orthorhombic HfNbSi (space group #46) by PBEsol → average DOS within approximately ±0.2 eV of the Fermi level 0.581 states/eV per atom, isotropic shear modulus μ (Hill approximation) 118.1 GPa, Young's modulus (Voigt–Reuss–Hill average) 288.9 GPa, Poisson's ratio ν_H in the Hill approximation 0.223, v_L (polycrystal) 5.823 km s⁻¹, shear sound speed (polycrystalline) 3.478 km s⁻¹
tetragonal SrMgCuSi₂ (space group #119), lattice parameters set to SrMgAuSi₂ values by PBEsol → average DOS within approximately ±0.2 eV of the Fermi level 0.240 states/eV per atom, directionally averaged bare plasma frequency 4.217 eV, unscreened plasma energy in the basal plane 4.406 eV, ω_p ∥ c 3.812 eV, mean ρ_0 × λ over crystal directions 21.17 10⁻¹⁶ Ω m², basal-plane ρλ 20.11 10⁻¹⁶ Ω m²
orthorhombic Ca₂Pt₅AuAl₄ (space group #65) by HSE06 → formation energy per atom -1.08 eV/atom
tetragonal RhIr₂Al₃ (space group #123) by HSE06 (remark: doubtful: it includes the strain energy of another functional's geometry) → formation energy per atom -1.24 eV/atom
tetragonal MoNi₂Al (space group #123) by r²SCAN → lattice constant a 2.680 Å, length of lattice vector c 6.831 Å, mass per unit volume 8.133 g/cm3, nearest-neighbor distance averaged over all atoms 2.502 Å
tetragonal RuGa₂ (space group #139) by HSE06 (remark: doubtful: it includes the strain energy of another functional's geometry) → formation energy per atom -0.49 eV/atom; vs experiment: RuGa2 (Fddd): formation enthalpy = -123 kJ/mol (give or take 0.017, by direct synthesis calorimetry)
monoclinic TiRhZn (space group #15) by r²SCAN → mean Zn-site bond distance (CN = 12) 2.739 Å
cubic Ir₇Ga (space group #225) by LDA → average DOS within approximately ±0.2 eV of the Fermi level 0.938 states/eV per atom